Computed values

Formula  Symmetry  Case  Method  Remark  Theoretical band gap Eg [eV]  observed
GeMgO4Sn2  Cm, no. 8  -  GW (G0W0@PBE)  -  2.49  -
InSb3Se3Te3  Cm  on the lattice of BiSb3Se3Te3  optB88-vdW  -  0.19  -
zinc-blende GaP  F-43m  -  HSE  -  2.34  band gap 2.26 eV (300 K)
AsBiGe2Te5  P3m1, no. 156  -  HSEsol  -  0.55  -
B2HgO6Sr2  R-3m, no. 166  -  r²SCAN  -  1.91  -
BaCaMn2O6  P4/mmm  -  GGA-PBE  not the ground state  0.00  -
Ba2O6SnZr  Fm-3m, no. 225  -  mBJ  -  5.08  BaZr0.5Sn0.5O3 (alloy, Pm-3m): band gap 4.2 eV (UV-vis diffuse reflectance at room temperature)
orthorhombic indium(II) sulfide  Pnnm, no. 58  at 3 GPa  GGA-PBE  -  0.36  InS (orthorhombic, Pnnm) at ambient pressure: band gap 1.9 eV
Zr2Mo5CrN8  P2/m  at 3 GPa  r²SCAN  -  0.00  -
AgCuNi4Sb2  Pm, no. 6  -  GGA-PBEsol  -  0.00  -
GeO8Si2Sn  Cmm2, no. 35  -  LAK  -  3.50  -
Cd2SSe  P3m1  +3% uniaxial strain along [0001], other dimensions held  revTPSS  -  0.79  -